DFT results

Sn2Cd2SeTe3 (R3m) / MACE-MPA-0 (machine-learned potential) (remark: without LO-TO splitting) / highest Γ-point phonon frequency: 133 cm⁻¹
rhombohedral BFO, biaxially strained by +2% in the (10-10) plane / PBEsol (remark: without LO-TO splitting) / highest Γ-point phonon frequency: 557 cm⁻¹ [expt.: unstrained BiFeO3 (R3c): highest zone-centre phonon 598.84 cm⁻¹ (E mode, highest Raman-active mode)]
MoSi2-type PdTi2, -1.5% strain applied along the [100] axis / HSE06 (remark: without LO-TO splitting) / highest Γ-point phonon frequency: 331 cm⁻¹
Cu4ScMg (F-43m) / HSE06 (remark: without LO-TO splitting) / highest Γ-point phonon frequency: 283 cm⁻¹
In3GaSe4 (R3m), -1.5% biaxial strain in the (0001) plane / rVV10 (remark: without LO-TO splitting) / highest Γ-point phonon frequency: 248 cm⁻¹
Ni3VSe4 (P-43m) / optB88-vdW (remark: without LO-TO splitting) / highest Γ-point phonon frequency: 319 cm⁻¹
Ruddlesden-Popper Zn2K3F7 / r2SCAN+D3(BJ)-ATM (remark: without LO-TO splitting) / highest Γ-point phonon frequency: 444 cm⁻¹
molybdenum disilicide (P4/mmm), fixed FeSi2 cell / LDA (remark: without LO-TO splitting) / highest Γ-point phonon frequency: 706 cm⁻¹ [expt.: unstrained MoSi2 (I4/mmm): highest zone-centre phonon 440 cm⁻¹ (Raman scattering)]
TaCo2In (Fm-3m) / MACE-MPA-0 (machine-learned potential) (remark: without LO-TO splitting) / highest Γ-point phonon frequency: 201 cm⁻¹
ZnBeSe2 (Pmc2_1) / r2SCAN (remark: without LO-TO splitting) / highest Γ-point phonon frequency: 518 cm⁻¹
half-Heusler SnPtMg / LDA (remark: without LO-TO splitting) / highest Γ-point phonon frequency: 247 cm⁻¹
ZnCuAgSiTe4 (I-4) / PBEsol (remark: without LO-TO splitting) / highest Γ-point phonon frequency: 337 cm⁻¹
Sn2ZnZr (P4/mmm), fixed ZrZnAl2 cell / r2SCAN (remark: without LO-TO splitting) / highest Γ-point phonon frequency: 277 cm⁻¹
AgKF2 (P6_3/mmc), biaxially strained by -1.5% in the (11-20) plane / r2SCAN (remark: without LO-TO splitting) / highest Γ-point phonon frequency: 354 cm⁻¹
AlGa2InAs4 (R3m) / PBEsol (remark: without LO-TO splitting) / highest Γ-point phonon frequency: 360 cm⁻¹
MoMgSe4 (C2/c), biaxially strained by +3% in the (010) plane / r2SCAN+rVV10 (remark: without LO-TO splitting) / highest Γ-point phonon frequency: 336 cm⁻¹
BaSrAuSb (F-43m) / PET-OMAD-S (machine-learned potential) (remark: without LO-TO splitting) / highest Γ-point phonon frequency: 109 cm⁻¹
In4AsPSb2 (Cm) / PET-OMat-S (machine-learned potential) (remark: without LO-TO splitting) / highest Γ-point phonon frequency: 281 cm⁻¹
Cs2AgAuTe2 (P-6m2) / PBEsol (remark: without LO-TO splitting) / highest Γ-point phonon frequency: 145 cm⁻¹
Lu2Ac2Te5S (Cm) / PET-MAD-S 1.6 (machine-learned potential) (remark: without LO-TO splitting) / highest Γ-point phonon frequency: 214 cm⁻¹
Hf2Cu3Ga (R-3m) / PET-OMat-S (machine-learned potential) (remark: without LO-TO splitting) / highest Γ-point phonon frequency: 285 cm⁻¹
Li7P (Fm-3m) / PBEsol (remark: without LO-TO splitting) / highest Γ-point phonon frequency: 443 cm⁻¹
Ir4Nb (I4/m) / HISS (remark: without LO-TO splitting) / highest Γ-point phonon frequency: 201 cm⁻¹
HfCu2BaS4 (I222) / PBEsol (remark: without LO-TO splitting) / highest Γ-point phonon frequency: 367 cm⁻¹
TiZn6O8 (Fm-3m), +0.75% strain applied along the [111] axis / PBEsol (remark: without LO-TO splitting) / highest Γ-point phonon frequency: 610 cm⁻¹
B4P3Sb (Amm2) / PET-MAD-S 1.6+D3(BJ) (machine-learned potential) (remark: without LO-TO splitting) / highest Γ-point phonon frequency: 800 cm⁻¹
Sr2TeF2 (I4/mmm) / PET-MAD-S 1.6 (machine-learned potential) (remark: without LO-TO splitting) / highest Γ-point phonon frequency: 298 cm⁻¹
Ag2CdZrO4 (I-4) / PBEsol (remark: without LO-TO splitting) / highest Γ-point phonon frequency: 681 cm⁻¹
CoRu2W (P4/mmm) / PET-OMat-S (machine-learned potential) (remark: without LO-TO splitting) / highest Γ-point phonon frequency: 206 cm⁻¹
RhAgSrH6 (F-43m) / PBEsol (remark: without LO-TO splitting) / highest Γ-point phonon frequency: 1884 cm⁻¹
PdLaGe2Si (I4mm), biaxially strained by -2% in the (100) plane / HSE06 (remark: without LO-TO splitting) / highest Γ-point phonon frequency: 357 cm⁻¹
Ni4PdPt (F-43m), fixed MnPdNi4 cell / r2SCAN (remark: without LO-TO splitting) / highest Γ-point phonon frequency: 382 cm⁻¹